First-principles data

Formula  Space group  System  Functional  Remark  Result  lab value
IrRu₂ (0001) surface  P3̄m1  19.7-Å-thick slab  PW91  -  electronic density of states near the Fermi level (within about 0.2 eV) 1.115 states/eV per atom  -
bulk Janus 2H-MoSSe  -  neutral missing Se atom (V_{Se}), +1.5% biaxial strain in the (0001) plane, 24-atom supercell  LDA  -  computed HOMO-LUMO energy gap ΔEHL 0.000 eV  -
theta-NTa  P6̄m2  -  PBEsol  -  electronic density of states near the Fermi level (within about 0.4 eV) 0.054 states/eV per atom  -
ordered Ge₁.₅Si₁.₅N₄  Imm2  neutral missing N atom (V_{N}) (site 4 of 4), supercell of 28 atoms  PBE  -  mean radial displacement of the defect's first coordination shell (positive outward) 0.030 angstrom; largest atomic shift in the host crystal 0.126 angstrom  -
AlCu  P6̄m2  -  PET-MAD-S 1.6 (machine-learned potential)  -  cell volume per atom 13.3 Å^3/atom  AlCu (C2/m): volume = 14.03 Å³/atom (diffraction)
GaInO₄Zn  R3m  -  r2SCAN  -  cell volume per atom 11.6 Å^3/atom  -
Al₃As₇Ga₄  Cm  neutral missing Al atom (V_{Al}) (site 1 of 3), supercell of 28 atoms  SCAN  -  computed HOMO-LUMO energy gap ΔEHL 0.000 eV  -
SrPbNb2O6  Fm-3m  Sb substituting for Pb, 1 in 4  PBEsol  doubtful: the cell's symmetry or starting geometry may have kept it from a lower structure  ΔE_sub 2.26 eV  -
IrCoNiCu  Pmm2  -  PBE  -  computed band gap Eg 0.00 eV  -
Ba₂I₂O  Ibam  neutral missing O atom (V_{O}), supercell of 30 atoms  PBE+D3  -  computed largest energy gap near the Fermi level 3.001 eV; computed HOMO-LUMO energy gap ΔEHL 0.000 eV  -
HfPdAl  F-43m  (110) surface, 8.7 Å film  PBEsol  -  work function φ 3.97 eV  -
Co₂InZr₂  P4/mbm  Na atom occupying a Zr lattice site (Na_{Zr}), Na doping level: 8.33%  PBE  -  length of lattice vector a 7.190 angstrom; lattice constant c 3.325 angstrom; avg. dopant–NN distance (6 neighbors) 2.811 angstrom; relative change in volume per atom 0.509 %  -
MoNbS₄  C2/m  2D slab, 2-layer stack  LDA  -  electronic density of states near the Fermi level (within about 0.2 eV) 0.499 states/eV per atom  -
MoReS₂Te₂ (110) surface  Imm2  10.2-Å-thick slab  PBE  -  E_vac − E_CBM 4.41 eV  -
rock-salt BaS  -  neutral missing Ba atom (V_{Ba}), supercell of 32 atoms  PBEsol  doubtful  cell spin magnetic moment 0.250 Bohr magnetons; largest on-site spin moment 0.035 Bohr magnetons  -
GdLiSe₂  R3̄m  neutral missing Li atom (V_{Li}), supercell of 28 atoms  PBEsol  -  cell spin magnetic moment 48 Bohr magnetons; largest on-site spin moment 6.894 Bohr magnetons  -
Mg2GeSiN4  Pc  S substituting for N (site 1 of 4), 12.5% S  r2SCAN  -  computed largest energy gap near the Fermi level 2.635 eV; computed HOMO-LUMO energy gap ΔEHL 0.000 eV  -
ReS₃TeV  Pmn2₁  -  PBE+D3(BJ)  -  cell volume per atom 18.2 Å^3/atom  -
Ge₂SeSnTe₂ (112̄0) surface  P3m1  6.3-Å-thick slab  PBEsol  -  γ_surf 0.45 J m-2  -
Cd₂S₄TeZn₃ (112̄0) surface  R3m  8.1-Å-thick slab  revPBE+D3  -  E_vac − E_CBM 3.44 eV  -
ordered PtGe₀.₅Si₀.₅ (100) surface  Pmn2₁  5.5-Å-thick slab  PBEsol  -  electronic density of states near the Fermi level (within about 0.2 eV) 0.473 states/eV per atom  -
MoP₂Ti  Imm2  -  PBE  -  ΔEf -0.93 eV per atom  -
Li₃Mg₂ (010) surface  C2/m  9.6-Å-thick slab  PBE  -  work function φ 3.31 eV  -
HfZr2Ti2N5  C2/m  Ta substituting for Zr, 16.7% Ta  PBEsol  -  length of lattice vector a 10.36 angstrom; b 3.117 angstrom; lattice constant c 7.618 angstrom; avg. dopant–NN distance (6 neighbors) 2.197 angstrom; relative change in volume per atom -0.872 %  -